{"formula": "Ti2VH7", "sg": "Cmcm", "xc": "r²SCAN", "magnetic moment [Bohr magnetons per atom]": 0.08}
{"formula": "LiCuHgBr4", "sg": "I-4", "xc": "r²SCAN", "theoretical energy band gap [eV]": 0.98}
{"formula": "SrPbFe2O6", "sg": "Fm-3m", "xc": "r2SCAN+rVV10", "E_form [eV atom⁻¹]": -1.88}
{"formula": "LaSbOSe2", "sg": "P21/c", "xc": "r²SCAN", "magnetic moment [Bohr magnetons per atom]": 0.00}
{"formula": "FeBr2", "sg": "C2/m", "xc": "r2SCAN+U+rVV10", "E_form [eV atom⁻¹]": -0.84, "measured": "FeBr2 (P-3m1): formation enthalpy -248.95 kJ/mol, or -0.86006 eV/atom (298.15 K)"}
{"formula": "Ba2La2Rh7", "sg": "P-3m1", "xc": "r²SCAN", "ρ [g/cm³]": 8.69, "cohesive energy [eV atom⁻¹]": 4.96, "electronic density of states at the Fermi level N(E_F) [per eV per atom]": 0.83}
{"formula": "RbDyZnTe3", "sg": "Cmcm", "xc": "r²SCAN", "remark": "4f moments left out", "magnetic moment [Bohr magnetons per atom]": 0.00}
{"formula": "Ba2CoO4", "sg": "C2/m", "xc": "r²SCAN", "volume per atom [Å^3/atom]": 17.1, "measured": "Ba2CoO4 (P21/c): volume 16.64 Å³/atom (293 K, diffraction)"}
{"formula": "Cs3Na2Ni2F12", "sg": "Cm", "xc": "r2SCAN+U", "E_form [eV atom⁻¹]": -2.47}
{"formula": "ZnMnFe4O8", "sg": "Cm", "xc": "r2SCAN+U", "E_form [eV atom⁻¹]": -1.73}
{"formula": "LiPF6", "sg": "R-3", "xc": "G0W0 with the Bethe-Salpeter equation (from r2SCAN)", "theoretical optical band gap (G0W0-BSE) [eV]": 11.53, "G0W0-BSE energy of the first direct exciton [eV]": 11.53, "theoretical exciton binding energy included in the optical gap [eV]": 2.72}
{"formula": "PdClF", "sg": "Pmn21", "case": "start: r²SCAN", "xc": "DFT (r2SCAN)", "band gap of the r2SCAN starting point for G0W0 [eV]": 0.77}
{"formula": "SrAgGe", "sg": "P-6m2", "xc": "r²SCAN", "bulk modulus B_0 [GPa]": 46}
{"formula": "La2Co14Zn3", "sg": "R3m", "xc": "r²SCAN", "volume per atom [Å^3/atom]": 13.6}
{"formula": "TmAuIn", "sg": "P-62m", "xc": "r²SCAN", "bulk modulus B_0 [GPa]": 99}
{"formula": "Gd6PtAu2", "sg": "P-62m", "xc": "PBE", "volume per atom [Å^3/atom]": 27.0}
{"formula": "SiOSeCl6", "sg": "P-1", "xc": "r2SCAN+D4", "E_form [eV atom⁻¹]": -1.07}
{"formula": "Ni5V2O8F4", "sg": "P-1", "xc": "r2SCAN+rVV10", "volume per atom [Å^3/atom]": 10.7}
{"formula": "CaGe2F6", "sg": "Fdd2", "xc": "PBE", "volume per atom [Å^3/atom]": 26.8}
{"formula": "Pb6Mg2Ge11O30", "sg": "P3", "xc": "a learned potential, quasi-harmonic to first order, on a structure that the potential relaxed and DFT didn't", "direction-averaged linear CTE at room temperature (MLIP) [×10⁻⁶ K⁻¹]": 6.1, "mean linear thermal expansion coefficient from 300 to 1000 K predicted by a machine-learning potential [×10⁻⁶ K⁻¹]": 6.7, "mean Grüneisen constant at room temperature using a machine-learned force field": 0.22, "constant-volume temperature derivative of pressure at room temperature from a machine-learned force field [MPa/K]": 0.51, "axial thermal expansivity along a at room temperature using a machine-learned force field [×10⁻⁶ K⁻¹]": 5.7, "b-axis CTE at room temperature (ML potential) [×10⁻⁶ K⁻¹]": 5.7}
{"formula": "Zr6Ta3Mo2C9", "sg": "I4/mmm", "case": "no spin", "xc": "r²SCAN", "volume per atom [Å^3/atom]": 12.7}
{"formula": "Zr5OsSb3", "sg": "P63/mcm", "xc": "r²SCAN", "N(E_F) divided by the mean N(E) on the fuller side": 1.19, "average electronic DOS on the fuller side of E_F [per eV per atom]": 0.68}
{"formula": "Ba2FeRhO6", "sg": "R-3m", "xc": "r²SCAN", "largest atom-resolved magnetic moment [μ_B]": 3.76, "magnetization [T]": 0.44, "unsigned degree of spin polarisation at E_F [%]": 100, "FM stabilisation energy against the most favourable competing order [meV per magnetic atom]": 26}
{"formula": "MnI2", "sg": "P-3m1", "xc": "r²SCAN", "largest atom-resolved magnetic moment [μ_B]": 4.55, "magnetization [T]": 0.00, "FM stabilisation energy against the most favourable competing order [meV per magnetic atom]": -2, "measured": "ordered moment 4.6 μB (CdI2 type, for Mn, helimagnetic phase)"}
{"formula": "Co7O10", "sg": "C2/m", "xc": "r2SCAN+rVV10", "theoretical energy band gap [eV]": 0.00}
{"formula": "Ti2Fe3Ni", "sg": "P63/mmc", "xc": "r²SCAN", "ρ [g/cm³]": 6.83, "energy above the convex hull of competing phases [meV atom⁻¹]": 60, "cohesive energy [eV atom⁻¹]": 4.88, "electronic density of states at the Fermi level N(E_F) [per eV per atom]": 0.90}
{"formula": "Cs3K2Ni3F11", "sg": "P4mm", "xc": "r2SCAN+U", "E_form [eV atom⁻¹]": -2.69}
{"formula": "GdTeCl", "sg": "Pmmn", "xc": "r2SCAN+rVV10", "volume per atom [Å^3/atom]": 33.7}
{"formula": "Mn2NiSi6", "sg": "Cmmm", "case": "no spin", "xc": "r²SCAN", "volume per atom [Å^3/atom]": 12.6}
{"formula": "Fe2ScNbO6", "sg": "P1", "xc": "r2SCAN+U", "smaller of the donor d-orbital contribution to the VBM and the acceptor d-orbital contribution to the CBM [%]": 60}
{"formula": "ZnTh2HfP2N8", "sg": "C2", "xc": "PBEsol", "ρ [g/cm³]": 8.60}
{"formula": "LiMnF3", "sg": "Fddd", "xc": "r²SCAN", "magnetic moment [Bohr magnetons per atom]": 0.00}